compound & symmetry & system & observed & method & remark & result \\
\hline
Pb4SSeTe2 & R3m & - & - & DFT (r2SCAN) & - & calculated smallest direct gap 1.701 eV \\
Cd3Zn4Te7 & R3m & - & - & DFT (LDA) & - & electron effective mass m* 0.07 m_0 \\
Sr3ZnO4 & Cmmm, #65 & - & - & DFT (r2SCAN) & - & cell volume per atom 15.6 Å³ per atom \\
InAl3P4 & I4/mmm & - & - & DFT (r2SCAN) & - & D_calc 3.830 g/cm³; mean distance to the closest neighbouring atom 2.532 Å; lattice parameter a 5.176 Å; c lattice constant 10.35 Å; ⟨dNN⟩ (P site, 6-fold coordination) 2.589 Å \\
ordered ReS1.5Te0.5 & Pm, #6 & - & - & LDA (VWN) & - & density of states N(E) averaged over approximately EF ± 0.2 eV 0.309 states/eV per atom \\
B4P3N & Imm2, #44 & (010) in-plane biaxial strain of +2% & - & r2SCAN+rVV10 & without LO-TO splitting & ω_max(Γ) 1073 cm-1 \\
AgNCO & Cmcm, #63 & (010) in-plane biaxial strain of +0.8% & AgNCO (Cmcm): a = 3.88, b = 10.752, c = 5.804 Å (crystal structure redetermination, on the paper's own axes); unstrained AgNCO (orthorhombic, Cmcm): density = 4.107 g/cm³ (single crystal, X-ray density, X-ray diffraction) & r2SCAN+D3(BJ) & - & lattice parameter a 3.722 Å; unit-cell edge length b 10.87 Å; c lattice constant 5.872 Å; D_calc 4.193 g/cm³; mean distance to the closest neighbouring atom 1.433 Å; minimum first-shell distance around N 1.176 Å \\
AlB4P3As2 & R3m & at 6 GPa & - & SG4 & without LO-TO splitting & ω_max(Γ) 794 cm-1 \\
CuAsS & P-3m1, #164 & - & CuAsS (Pnma): volume = 19.35 Å³/atom (298 K, diffraction) & DFT (LDA) & - & cell volume per atom 18.5 Å³ per atom \\
Ti3Pt & Pm-3n, #223 & at a pressure of 1.5 GPa & Ti3Pt (A15, Pm-3n) at ambient pressure: band gap = 0 eV (a metal, no gap) & mBEEF & - & calculated VBM–CBM gap 0.00 eV \\
LiAu2BiCl6 & R-3, #148 & - & - & SevenNet-0+D3(BJ) (machine-learned potential) & without LO-TO splitting & ω_max(Γ) 258 cm-1 \\
Zr2CoAs4 & P-4m2 & - & - & OFR2 & - & calculated VBM–CBM gap 0.00 eV \\
Al2Ga2P2AsSb & Pmm2, #25 & - & - & DFT (r2SCAN) & without LO-TO splitting & ω_max(Γ) 413 cm-1 \\
PbZnSSe & P6_3mc, #186 & - & - & DFT (r2SCAN) & - & electron effective mass m* 0.99 m_0 \\
CoSb3 skutterudite & - & - & volume = 23.05 Å³/atom (diffraction) & hybrid DFT (HSE06) & - & cell volume per atom 22.7 Å³ per atom \\
AcHgO6I & P312, #149 & (0001) in-plane biaxial strain of -1.5% & - & MACE-MPA-0 (machine-learned potential) & - & strain-induced change in total energy 4.128 meV atom⁻¹; mean in-plane stress (negative in compression) -2.771 GPa \\
CdScGaSe2Te2 & C2 & - & - & DFT (LDA) & doubtful & hole conductivity effective mass (directional harmonic mean) 1.337 m_0 \\
Ti2NiAg & P4/mmm, #123 & - & - & DFT (r2SCAN) & - & phonon-induced electrical resistivity parallel to the basal plane at 300 K 29.21 uOhm cm; ρph(300 K) along c 39.95 uOhm cm; electron-phonon interaction constant lambda 0.769; electron mean free path at 300 K 2.507 nm \\
NaLi2BrI2 & I4/mmm & at 1 GPa & - & DFT (r2SCAN) & - & ΔV/V0 -4.288 % \\
Sn5SiC2 & R3m & - & - & PET-OMat-S (machine-learned potential) & - & lowest optical phonon frequency at Γ (imaginary shown as negative) 15.30 cm-1 \\
Ag3PdAl3 & I4mm, #107 & - & - & DFT (r2SCAN) & - & density of states N(E) averaged over approximately EF ± 0.4 eV 0.264 states/eV per atom; largest normal-mode wavenumber at the simulation cell's Brillouin-zone center 312.8 cm-1 \\
ordered Al0.5Sc0.5N & C2/m, #12 & (100) in-plane biaxial strain of -3% & - & SevenNet-l3i5 (machine-learned potential) & - & cell volume per atom 9.7 Å³ per atom \\
CsBa2F5 & I4/mmm, #139 & - & - & rev-vdW-DF2 & - & hole conductivity effective mass (directional harmonic mean) 3.788 m_0 \\
HfAl2Mn3 & P4/mmm, #123 & [100], [001] shear strain component = +3.6% & - & DFT (LDA) & - & magnetic moment per atom 0.89 μB per atom \\
CsRbHCl & R3m, #160 & +1.6% (0001) biaxial strain, out-of-plane dimension fixed & - & hybrid DFT (HSE06) & - & calculated VBM–CBM gap 4.17 eV \\
Ti6C & P-31m, #162 & - & - & hybrid DFT (HSE06) & - & formation energy per atom -0.31 eV/atom \\
VHfS3Se & P3m1, #156 & - & - & HSE06+D3(BJ) & - & highest spin moment of any atom 1.626 μB \\
NaLiIn2Te4 & I-4, #82 & [001], [100] shear strain component = +4.5% & - & hybrid DFT (HSE06) & - & calculated smallest direct gap 2.084 eV \\
Mg2Si2GeO8 & C2, #5 & - & - & r2SCAN+D3(BJ)-ATM & - & electron effective mass m* 0.44 m_0 \\
LaPt3Al2 & P6/mmm, #191 & [0001], [11-20] shear strain component = +6.75% & - & DFT (LDA) & - & density of states N(E) averaged over approximately EF ± 0.2 eV 0.332 states/eV per atom; strain-induced change in total energy 18.01 meV atom⁻¹; shearing stress 4.827 GPa \\
MgPd2In3 & P6/mmm & - & - & DFT (r2SCAN) & without LO-TO splitting & ω_max(Γ) 242 cm-1 \\
Ta2CuAl3 & R-3m, #166 & - & - & DFT (r2SCAN) & - & cell volume per atom 14.8 Å³ per atom \\